## tetragonal GaSiTh (I-4m2, tetragonal), (100) slab, 4.2 Å slab
DFT (PBEsol) results
surface energy: 1.38 J/m2

## anatase-type tin(IV) oxide
SevenNet-0+D3(BJ) (machine-learned potential) results
energy of formation: -1.71 eV/atom
lab value: SnO2 (rutile, P42/mnm): formation enthalpy -138.8 kcal/mol

## monoclinic C5Nb6 (C2/m, monoclinic), (110) slab, 4.5 Å slab
DFT (PBE) results
mean distance to the nearest neighbour: 2.075 Å
distance between the film's outermost nuclei: 3.469 Å
shortest distance between two atoms: 2.027 Å

## rhombohedral Mg4O5Zn (R-3m, rhombohedral), neutral V_O (site 2 of 3), 40 atoms/cell
DFT (PBE) results
calculated widest gap near the Fermi level: 1.300 eV
calculated gap between filled and empty levels: 0.916 eV

## A-type Y2O3 (P-3m1), (11-20) surface, 7.3 Å film
HSE06@PBE results
calculated smallest direct gap: 4.350 eV
lab value: bulk Y2O3 (cubic, Ia-3): band gap 5.6 eV

## monoclinic InN2Sc (P2/m, monoclinic)
DFT (PBEsol) results
energy of formation: -0.95 eV/atom

## hcp titanium, neutral V_Ti, 36 atoms/cell
DFT (r2SCAN) results
density of states within about 0.4 eV of the Fermi level: 1.102 states/eV per atom

## hexagonal MoN2Zr (P-6m2, hexagonal), (11-20) slab, 3.7 Å slab
DFT (PBE) results
work function: 3.14 eV

## rock-salt magnesium monoxide, (001) slab, 8.5 Å slab
hybrid DFT (HSE06) results
calculated smallest direct gap: 4.896 eV
lab value: bulk MgO (Fm-3m): band gap 7.8 eV

## rhombohedral Pb2SSe (R-3m, rhombohedral), neutral S_Se, 28-atom supercell, elemental reference states
DFT (PBE) results
remark: doubtful
defect formation energy: 0.07 eV

## rhombohedral MgO6Sn2Zn (R3, rhombohedral), neutral V_O (site 1 of 2), 40-atom supercell, elemental reference states
DFT (PBE) results
defect formation energy: 3.68 eV

## rhombohedral B2CSe (R3m, rhombohedral)
DFT (PBE) results
lattice constant a: 2.965 Å
lattice constant c: 19.86 Å

## SnNbVS6 (Cm), sheet, 2 layers
DFT (r2SCAN) results
remark: doubtful
work function: 6.06 eV

## NiCO3 (R-3c)
DFT (PBE) results
lattice constant a: 4.636 Å
lattice constant c: 14.87 Å
lab value: a = 4.609, c = 14.737 Å (gaspeite)

## tolbachite (copper dichloride), two-dimensional crystal, 1-layer
PBEsol+D3 results
electron affinity: 6.20 eV

## Al2CTe (R3m), (11-20) surface, 3.6 Å film
hybrid DFT (HSE06) results
calculated band gap: 2.24 eV

## trigonal silver gallate (AgGaO2) (P3m1, trigonal), (11-20) slab, 9.4 Å slab
DFT (PBE) results
ionization energy: 5.94 eV

## Sn4HfGe3N8 (Pm)
DFT-LDA results
energy of formation: -0.40 eV/atom

## defect chalcopyrite cadmium gallium sulfide
DFT (PBEsol) results
static permittivity: 9.4
lab value: static permittivity 9.6 (along c, 300 K)

## monoclinic CO6Si2 (C2, monoclinic), neutral V_Si, 36-atom supercell, elemental reference states
MACE-MPA-0+D3(BJ) (machine-learned potential) results
defect formation energy: 14.37 eV

## orthorhombic cadmium dichloride (CdCl2) (Pnnm, orthorhombic), (001) slab, 7.8 Å slab
DFT-LDA results
ionization energy: 7.90 eV

## AlInGa2O6 (Cm)
MACE-MPA-0 (machine-learned potential) results
energy of formation: -2.10 eV/atom

## orthorhombic BiI2SbSe2 (Pmc21, orthorhombic)
PBE+D3(BJ) results
volume: 31.3 Å³/atom

## SbTaSe4 (Cm), sheet, 2 layers
PBE+D3(BJ) results
density of states within about 0.2 eV of the Fermi level: 0.301 states/eV per atom

## trigonal AgCu (P3m1, trigonal), (11-20) slab, 5.5 Å slab
DFT (PBEsol) results
surface energy: 1.31 J/m2

## rhombohedral lithium hexafluoroarsenate(V) (LiAsF6) (R-3, rhombohedral), Si_As, 1 out of 4
DFT (PBEsol) results
net spin moment of the cell: 1 μB
largest spin moment on one atom: 0.145 μB

## monoclinic HfS2Se2Sn (P2/m, monoclinic), neutral V_Se, 24-atom supercell at +0.5% (100) epitaxial strain
PBE+D3(BJ) results
density of states within about 0.4 eV of the Fermi level: 0.127 states/eV per atom

## tetragonal GaGeMn (P4/nmm, tetragonal), (001) slab, 5.9 Å slab
DFT (PBE) results
mean distance to the nearest neighbour: 2.639 Å
distance between the film's outermost nuclei: 3.964 Å
shortest distance between two atoms: 2.561 Å

## Ge3MgO6Sn2, two-dimensional crystal
DFT (PBEsol) results
mean distance to the nearest neighbour: 2.053 Å
height between the outermost atoms: 2.202 Å
lattice constant a: 5.245 Å
lattice constant b: 15.66 Å
mean distance from Sn to its 4 nearest neighbours: 2.225 Å
mean distance from Ge to its 4 nearest neighbours: 2.075 Å

## orthorhombic hafnium zirconate (HfZrO4) (Cmmm, orthorhombic), (100) slab, 10.2 Å slab
AM05 results
remark: doubtful: it includes the strain energy of another functional's geometry
surface energy: 1.17 J/m2

## strontianite (strontium carbonate) (Pnma, orthorhombic)
PBE+D3 results
energy of formation: -2.31 eV/atom
lab value: formation enthalpy -291.4 kcal/mol (strontianite)

## trigonal IPZr (P3m1, trigonal)
DFT-LDA results
hole mass (harmonic mean over directions): 0.746 m_e
shear modulus (Hill average): 25.20 GPa
Young's modulus (Hill average): 60.78 GPa
elastic constant C11: 99.93 GPa
elastic constant C12: 22.21 GPa